Computed values

We ran PBEsol on YHfZr3AlN2 in P3m1 and found that its theoretical Eg is 0.00 eV. We ran HSE06 on AlScN2 in P-6m2, no. 187 and found that its theoretical Eg is 2.92 eV. When AlB3N4 in R3m, no. 160 (P = 1.5 GPa) is calculated with LDA, the theoretical Eg is 0.42 eV. When Mg2Li in P6_3/mmc, no. 194 is calculated with PBEsol, the theoretical Eg is 0.00 eV. We ran HSEsol on strontium metavanadate in Fm-3m, no. 225 (lattice parameters set to CaV2O6 values) and found that its theoretical Eg is 0.84 eV. When HfNiO3 in R3c, no. 161 (lattice parameters set to NiTiO3 values) is calculated with r²SCAN, the theoretical Eg is 2.76 eV. When AuAgPdSn in P3m1 (on the lattice of AuCuPdSn) is calculated with PBEsol, the theoretical Eg is 0.00 eV. When Nb8AsP7 in C2 (+4.5% shear strain between [100] and [010]) is calculated with PBEsol, the theoretical Eg is 0.00 eV. When NbScSr2O6 in I4/m, no. 87 is calculated with AM05, the theoretical Eg is 3.07 eV. When CuGe2 in I4/mmm is calculated with PBEsol, the theoretical Eg is 0.00 eV. When LaSbIn2O6 in P-3m1 (at 3 GPa) is calculated with HSE06@PBE, the theoretical Eg is 1.67 eV. We ran PBEsol on Cu2BiPS2 in I4/mmm, no. 139 and found that its theoretical Eg is 0.00 eV. We ran PBE0@PBE on Ca2HfSnO6 in Fm-3m (on the lattice of Sr2HfSnO6) and found that its theoretical Eg is 5.63 eV. When lithium hydride in Fm-3m, no. 225 (-2% (001) biaxial strain) is calculated with GLLB-SC, the theoretical Eg is 5.82 eV. We ran HSE06 on Li2CuBr3 in P-3m1 and found that its theoretical Eg is 3.29 eV. When NiO (R-3m) is measured, the band gap is 4.0 eV (powder, O K-edge x-ray emission and absorption). We ran LDA (VWN) on nickel oxide in R-3m, no. 166 and found that its theoretical Eg is 0.41 eV. We ran LAK on NiPtCo2Fe4 in C2/m, no. 12 and found that its theoretical Eg is 0.00 eV. We ran BLYP on NiFe3N in Pm-3m, no. 221 (+1.5% axial strain along [110] at fixed cross-section) and found that its theoretical Eg is 0.00 eV. When ZnNi in R-3m, no. 166 (initial structure: CuPt type) is calculated with PBEsol, the theoretical Eg is 0.00 eV. We ran HSE06@PBE on Mg7PbSe6Te2 in Amm2 (-2.4% uniaxial strain along [001]) and found that its theoretical Eg is 2.39 eV. We ran GFN1-xTB (tight binding) on Si3Ge2C3 in Cmm2 and found that its theoretical Eg is 0.36 eV. When ZrHfGe2O8 in Amm2, no. 38 (lattice parameters set to HfZrTi2O8 values) is calculated with HSE06, the theoretical Eg is 2.18 eV. When PtTiSi in F-43m, no. 216 (uniaxially strained by +0.5% along [001]) is calculated with LDA, the theoretical Eg is 0.88 eV. We ran r²SCAN on HgPb2Se3 in P-3m1, no. 164 and found that its theoretical Eg is 0.23 eV.